DFT results

Co2GaAl (space group P4/mmm), +1% uniaxial strain along [110] by PBEsol → lowest zone-centre optic mode frequency (negative when imaginary) 189.7 1/cm
rock-salt ScS (space group Fm-3m, cubic) by WC → N(E) within ~0.2 eV of EF 0.504 states/eV per atom, ⟨vF⟩ 7.575 10⁵ m/s, isotropic shear modulus μ (Hill approximation) 61.13 GPa, Hill Young's modulus EH 155.8 GPa, C11 279.1 GPa, C12 33.08 GPa
Ru3Ni5Ge2Si2 (space group P3m1, trigonal), +1.6% biaxial strain parallel to (0001), zero out-of-plane strain by PBEsol → N(E) within ~0.4 eV of EF 0.651 states/eV per atom, ΔE vs. the undeformed cell 10.40 meV/atom, avg. in-plane stress (+ = tension) 8.430 GPa
In2AlN3 (space group P-3m1, trigonal), at p = 4 GPa by PBEsol → calculated bandgap energy 1.1 eV
As (space group Pm-3m) by r²SCAN+D4 → bulk modulus K 88 GPa; vs lab value: As (R-3m): bulk modulus = 41.2 GPa (single crystal, single-crystal X-ray diffraction in helium at room temperature)
Sc5GaN6 (space group P3m1), on the lattice of In5GaN6 by PBEsol → isotropic shear modulus μ (Hill approximation) 54.27 GPa, Hill Young's modulus EH 139.4 GPa, C11 194.2 GPa, C12 79.33 GPa, C13 70.14 GPa
cubic CsPbBr3 (space group Pm-3m, cubic) by HSE06+D3(BJ) → calculated bandgap energy 2.4 eV
NiAl (space group P213, cubic) by PW91 → calculated bandgap energy 0.0 eV; vs lab value: NiAl (CsCl structure, Pm-3m): band gap = 0 eV (metallic, no gap)
AgCuSnBi (space group P3m1) by PET-OMat-S (machine-learned potential) → mean atomic volume 23 Å³/atom
rock-salt HfC by PBEsol → N(E) within ~0.2 eV of EF 0.143 states/eV per atom, isotropic shear modulus μ (Hill approximation) 193.0 GPa, Hill Young's modulus EH 461.9 GPa, C11 550.4 GPa, C12 105.6 GPa, C44 175.5 GPa; vs lab value: shear modulus = 193 GPa (300 K), Young's modulus = 410 GPa (ceramic), C11 = 500 GPa, C12 = 114 GPa (B1 NaCl, 298 K), C44 = 180 GPa
W2Ta (space group Fmmm, orthorhombic) by PBEsol+SOC → N(E) within ~0.2 eV of EF 0.436 states/eV per atom, ⟨vF⟩ 7.520 10⁵ m/s
Nb2Se8I (space group I422, tetragonal) by PET-MAD-S 1.6 (machine-learned potential) (remark: without LO-TO splitting) → highest phonon wavenumber at q = 0 (without LO–TO splitting) 294 1/cm
Zr2GeSn (space group P3m1, trigonal) by r2SCAN (remark: doubtful: it includes the strain energy of another functional's geometry) → formation enthalpy 0.0 eV per atom
AgCl (space group P63mc, hexagonal) by GW (G₀W₀@PBE) → calculated lowest direct bandgap 2.518 eV; vs lab value: AgCl (Fm-3m): smallest direct gap = 5.1 eV (roughly, at an unstated temperature, from the absorption edge)
Cu2InGaO4 (space group P-3m1), -2.4% uniaxial strain along [1-100] by PBEsol (remark: without LO-TO splitting) → highest phonon wavenumber at q = 0 (without LO–TO splitting) 727 1/cm
W2CoPtP2 (space group Pmn21), -1.5% biaxial strain in the (001) plane by PBE → mean atomic volume 13 Å³/atom
KLiH2O2 (space group C2) by HSE06 → calculated lowest direct bandgap 5.148 eV
KLaHf2O6 (space group P4/mmm) by SevenNet-l3i5 (machine-learned potential) → C44 71.53 GPa, Poisson's ratio νH in the Hill approximation 0.274, longitudinal sound speed in the polycrystalline material 6.160 km s⁻¹, isotropic aggregate VS 3.438 km s⁻¹, Debye temperature from elastic constants 472.5 K
Li8VO6 (space group R-3, rhombohedral), at p = 9 GPa by PBEsol → magnetization M 0.1 Bohr magnetons per atom
Sr2HfMnO6 (space group P4/mmm, tetragonal), starting symmetry: Pmmm by PBEsol → maximum spin magnetic moment on a single atom 2.654 μB, ΔE relative to P4/mmm 0.00 meV/atom
Bi2S3, sheet, with the lattice vectors of Bi2Se3 by r2SCAN → avg. NN distance rNN 2.808 Å, vertical distance between the top and bottom atoms 6.365 Å, avg. 1NN shell distance (S site) 2.886 Å
Pt3Se4Te2, sheet by r2SCAN (remark: doubtful) → WF 5.0 eV
SrZrRu6Si4 (space group P6/mmm, hexagonal), at p = 2 GPa by LDA → N(E) within ~0.4 eV of EF 0.826 states/eV per atom
GaAlSb2 (space group R3m, rhombohedral), -4.5% uniaxial strain parallel to [11-20] by GLLB-SC (remark: doubtful) → hole effective mass (harmonic mean over directions) 0.097 m0
WSSe (space group R3m), at 2 GPa by PBE+D3(BJ) → cell length a 3.203 Å, lattice parameter c 18.20 Å, density 9.085 g/cm3, avg. NN distance rNN 2.446 Å, smallest first-neighbour distance of tungsten 2.406 Å, maximum first-shell W–neighbour separation r_max 2.525 Å
LiAuSn (space group P63/mmc, hexagonal) by r2SCAN → N(E) within ~0.2 eV of EF 0.269 states/eV per atom
Fe5CoPtNi (space group P4/mmm, tetragonal), +0.8% uniaxial strain parallel to [010] by PBEsol → N(E) within ~0.2 eV of EF 1.012 states/eV per atom, spin polarization near EF -40.94 %, maximum spin magnetic moment on a single atom 2.594 μB, ΔE vs. the undeformed cell 0.126 meV/atom, σ (uniaxial, tension positive) 0.418 GPa
Ga3NPAs (space group P3m1) by MACE-MPA-0 (machine-learned potential) → bulk modulus K 79 GPa
Co2GaSn (space group P4/mmm, tetragonal), at p = 6 GPa by LDA → calculated bandgap energy 0.0 eV
LiCo2S2O2 (space group Cm, monoclinic), +2.4% biaxial strain parallel to (001), zero out-of-plane strain by PBEsol → ΔE vs. the undeformed cell 9.117 meV/atom, avg. in-plane stress (+ = tension) 5.231 GPa
Hf2Zr3N5 (space group R-3m) by PBEsol → N(E) within ~0.2 eV of EF 0.330 states/eV per atom
Ba2AgSb (space group Fm-3m), +1% biaxial strain in the (110) plane by PBE+D3(BJ) → mean atomic volume 35 Å³/atom